With WC, we obtain for a SnSi2Ge3(11-20) slab in P3m1, no. 156 (d_slab = 4.1 Å, hydrogen termination) an EA of 2.86 eV.
Calculations on a PdNiSi2(100) slab in Pmn21, no. 31 (5.1 Å thick) with PBEsol yield a workfunction of 4.57 eV.
With PBE, we obtain for Mo2WC3 in R32, no. 155 a mean density of states in a window of roughly ±0.4 eV centred on E_F of 0.205 states/eV per atom, an orientationally averaged unscreened plasma frequency of 3.503 eV, an ω_p (basal plane) of 3.864 eV, a free-carrier plasma energy in the c direction of 2.636 eV, a product of resistivity and electron mean free path, averaged over directions of 21.76 10⁻¹⁶ Ω m² and a basal-plane resistivity scaling figure of merit (ρ_0λ) of 18.08 10⁻¹⁶ Ω m².
With PBE, we obtain for an In3GaAlSb5(11-20) slab in R3m, no. 160 (9.0 Å thick) an EA of 3.86 eV.
With HSE06@PBE, we obtain for a ZrSnS4(110) slab in Imma, no. 74 (5.1 Å thick) a calculated direct gap E_g,dir of 2.322 eV.
Calculations on a BeZnSTe(010) slab in Cm, no. 8 (5.8 Å thick) with HSE06@PBE yield a calculated band gap of 2.46 eV.
With PBEsol, we obtain for a CdZnSSe(11-20) slab in P3m1, no. 156 (8.2 Å thick) (remark: doubtful: it includes the strain energy of another functional's geometry) a surface energy γ of 0.25 J/m².
With PBEsol, we obtain for a γ-YPS(010) slab in P21/c, no. 14 (10.8 Å thick) a VBM depth below vacuum of 6.51 eV.
Calculations on Zr2SiGe3 in Cm with r²SCAN (remark: doubtful: it includes the strain energy of another functional's geometry) yield an enthalpy of mixing ΔH_mix from the Cmcm end members ZrGe2 and ZrSi2 of 10.72 meV atom⁻¹.
Calculations on O substituting for N (site 4 of 4) in Ta3Nb3C2N4 in Pm, no. 6 (O doping level: 25%) with PW91 yield a mean density of states in a window of roughly ±0.4 eV centred on E_F of 0.140 states/eV per atom.
Calculations on a rhombohedral diindium trioxide(0001) slab (14.6 Å thick) with MACE-MPA-0 (machine-learned potential) yield a surface energy γ of 1.15 J/m².
With RPBE, we obtain for Ge substituting for N (site 2 of 4) in YScAl4N6 in Cm, no. 8 (1-in-18 replacement) a total spin magnetic moment of the cell of 1 μB and a largest single-site spin moment (m_max) of 0.145 μB.
With PBEsol, we obtain for MgZnO2 in P3m1, no. 156 an a of 3.261 Å and a cell parameter along the c axis of 10.28 Å.
Calculations on SnMoSSe3 in Cm, no. 8 with PBE+D3(BJ) yield a mean density of states in a window of roughly ±0.4 eV centred on E_F of 0.434 states/eV per atom.
With LDA, we obtain for the (110) surface of NbAs in I41md (7.3 Å film) a workfunction of 4.33 eV.
With PBEsol, we obtain for Y2ScGaAlN5 in Cm, no. 8 a ΔH_f of -1.31 eV per atom.
With HSE06@PBE, we obtain for a nanosheet of HfZrS4 in C2/m, no. 12 (thickness of 2 layers) a calculated direct gap E_g,dir of 2.007 eV.
With PBE, we obtain for a neutral N interstitial in alpha-zirconium (36-atom supercell) a maximum host-atom displacement Δr_max of 0.026 Å.
With PBEsol, we obtain for CdZrN2 in R-3m, no. 166 a Hill-averaged shear modulus G_H of 64.64 GPa, a polycrystalline Young's modulus (Hill) of 174.2 GPa, a C11 of 391.7 GPa, a C12 of 119.8 GPa and a C13 of 107.2 GPa.
With AM05, we obtain for M'-yttrium orthotantalate a calculated maximum gap around the Fermi energy of 4.012 eV and a calculated gap between the highest occupied and lowest unoccupied levels of 4.012 eV. In the lab, it shows an optical gap of 5.1 eV (at an unstated temperature, from absorption and luminescence, on a powder).
Calculations on a neutral Si-on-Ge antisite (next to 4 Ge) in Ge2Si3 in R3m (40-atom cell, Si-rich) with r²SCAN (remark: doubtful: it includes the strain energy of another functional's geometry) yield a ΔE_f of 0.10 eV.
With PBE, we obtain for N substituting for S in Li5CuO2S in P4/mmm, no. 123 (1-in-4 replacement) a substitution energy E_sub of 4.66 eV.
Calculations on neutral antisite Zn on the In sublattice in ScZnInO4 in R3m, no. 160 (28-atom supercell) with r²SCAN yield a total spin magnetic moment of the cell of 0.995 μB and a largest single-site spin moment (m_max) of 0.118 μB.
With PBE+D3(BJ), we obtain for C substituting for N (next to 2 Al and 2 Ga) in GaAl4N5 in Imm2, no. 44 (C doping level: 10%) (remark: doubtful) a total spin magnetic moment of the cell of 0.499 μB and a largest single-site spin moment (m_max) of 0.247 μB.